MACE-MPA-0 (machine-learned potential) gives a neutral Vac_{Ti} center in ordered TiSi0.5Ge0.5O4 (Immm) (36-atom cell, from the pure elements) a formation energy of 13.52 eV.
r2SCAN meta-GGA gives TaSTe (I-4m2) (remark: doubtful) an average DOS within approximately ±0.4 eV of the Fermi level of 0.636 states/eV per atom.
PET-OMAD-S (machine-learned potential) gives an alpha-gallium(001) slab (11.2 Å film) an E_surf of 0.66 J m-2. As measured, Ga (Cmce) has a mean surface energy of 0.77 J/m² (293 K).
DFT (PBEsol) predicts that C15 Mg2La (Fd-3m) has an average DOS within approximately ±0.4 eV of the Fermi level of 1.000 states/eV per atom.
DFT (PBE) gives the (11-20) surface of CdMnSSe (R3m) (7.6 Å film) (remark: not the ground state) a net magnetization of 1.24 μ_B/atom.
DFT (PBE) predicts that an ordered Ga0.6Al0.4As(100) slab (Imm2) (6.1 Å film) has an ionization potential of 5.16 eV.
DFT (PBE) gives zincblende gallium antimonide a V/N of 30.0 Å³ per atom.
DFT-LDA gives a sheet of Ge4SSeTe2 (Pm) (1 layer) a harmonic mean of the directional hole effective masses of 0.179 mₑ.
HSE06@PBE predicts that a (110) slab of stishovite (silica) (P4_2/mnm) (15.0 Å film) has an ionization potential of 9.29 eV. In the lab, SiO2 (amorphous) shows an ionisation energy of 9.4 eV.
WC gives an ordered Hg0.25Mg0.75S0.5Te0.5(11-20) slab (P3m1) (8.6 Å film) an ionization potential of 5.54 eV.
PBE+D3(BJ) predicts that a sheet of Hg2GeO4 (Fddd) (2 layers) has a cleavage energy of 0.69 J m-2.
DFT (PBE) predicts that In substituting for Sn in Au5Sn (R32) (1 in 4) has an a of 5.138 Å, a c-axis lattice parameter of 14.83 Å, a ⟨dNN⟩ (dopant site, 12-fold coordination) of 2.979 Å and a relative change in volume per atom of -0.301 %.
DFT (PBEsol) predicts that a (001) slab of TiO2 (titanium dioxide) (Pnma) (18.0 Å film) has an electron affinity of 3.96 eV. Measurements on TiO2 (phase not stated) find an electron affinity of 3.9 eV.
PBEsol+D3(BJ) predicts that a neutral In vacancy in CdInAlO4 (Cm) (under -1.6% of biaxial strain in the (11-20) plane (on the ordered crystal's own axes), 28-atom cell) has a total spin magnetic moment of the cell of 3 Bohr magnetons and a maximum local spin moment of 0.436 Bohr magnetons.
r2SCAN meta-GGA gives a neutral Vac_{La} center in LaRu2As2 (I4/mmm) (25-atom cell) a mean radial shift ⟨Δr⟩ of the defect's first neighbours (negative if inward) of 0.019 Å and a maximum displacement of a host atom from its unrelaxed position of 0.109 Å.
HSE06@PBE predicts that an ordered Cd0.5Zn0.5S0.5Se0.5(010) slab (Pmc2_1) (14.1 Å film) has an ionization potential of 6.28 eV.
DFT (PBE) predicts that a neutral Ga-on-Sb antisite (site 1 of 2) in Ga3AsSb2 (P3m1) (24-atom cell) has a mean radial shift ⟨Δr⟩ of the defect's first neighbours (negative if inward) of -0.141 Å and a maximum displacement of a host atom from its unrelaxed position of 0.145 Å.
SCAN gives potassium zinc fluoride fluoroperovskite a V/N of 13.1 Å³ per atom. Measurements on it find a volume of 13.29 Å³/atom (diffraction).
PBE+D3 predicts that a freestanding sheet of monoclinic arsenic triselenide (P2_1/c) (3 layers) has a computed band gap of 1.52 eV. Experiment gives bulk As2Se3 (monoclinic, P21/c) an optical gap of 2.0 eV (single crystal, 10 K, direct-transition fit to absorption edge).
PET-OMat-S (machine-learned potential) gives a Sr_{Th} center in ThSc3As4 (Pm-3m) (1 in 4) a substitution energy E_sub of 0.99 eV.
PBE+D2 gives a freestanding sheet of Sb2Se2Te (R3m) (3 layers) (remark: doubtful: the gap is so narrow that the bands may be crossed or inverted) a computed min. direct gap of 0.134 eV.
DFT (PBE) predicts that a cubic cesium iodide(110) slab (6.6 Å film) has an electron affinity of 1.61 eV. In experiments on CsI (Pm-3m), the electron affinity is 0.1 eV.
PBE+D3(BJ) gives HfCl4 (hafnium tetrachloride) (P2/c) an a of 6.308 Å, a b lattice parameter of 7.387 Å, a c-axis lattice parameter of 6.175 Å, a ρ of 3.899 g/cc, an average nearest-neighbour interatomic distance of 2.376 Å and a β (conventional cell) of 108.6 deg. As measured, HfCl4 (P2/c) has a = 6.327, b = 7.377, c = 6.2 Å (diffraction, on the paper's own axes) and a density of 3.9 g/cm³.
PET-OMAD-S (machine-learned potential) gives the (100) surface of Y2AlSi2 (Immm) (6.1 Å film) an E_surf of 1.45 J m-2.
DFT (PBEsol) gives a Pt2AgCu3(010) slab (Amm2) (3.7 Å film) a work function of 4.77 eV.
MACE-MPA-0 (machine-learned potential) gives a freestanding sheet of TiVTe4 (P2/m) (1 layer) (remark: doubtful: it includes the strain energy of another functional's geometry) an E_form of -0.53 eV per atom.
PET-OMat-S (machine-learned potential) gives a δ′-niobium nitride(10-10) slab (7.7 Å film) an E_surf of 1.73 J m-2.
DFT (PBE) gives a neutral In_{i} center in In2GaN3 (P3m1) (36-atom cell) (remark: doubtful: the moment doesn't fit the electron count, so bands are partly filled on this k-mesh) a total spin magnetic moment of the cell of 0.587 Bohr magnetons and a maximum local spin moment of 0.085 Bohr magnetons.
DFT-LDA gives a neutral Ni vacancy in Co3NiSi4 (R3) (32-atom cell, from the pure elements) (remark: doubtful: it includes the strain energy of another functional's geometry) a formation energy of 1.39 eV.
DFT (PBEsol) gives a (110) film of AlAs (about 14 Å thick, with Sb for the outermost As) an electron affinity of 4.53 eV.
DFT (PBE) gives a TiV4Si3(101) slab (I4/mcm) (4.2 Å film) an average nearest-neighbour interatomic distance of 2.428 Å, a separation of the film's two opposite outermost atomic planes of 2.639 Å and a minimum interatomic distance of 2.353 Å.
WC gives a Fe_{Co} center in Co2NiSi6 (P-3m1) (12.5% Fe) an average DOS within approximately ±0.4 eV of the Fermi level of 0.275 states/eV per atom.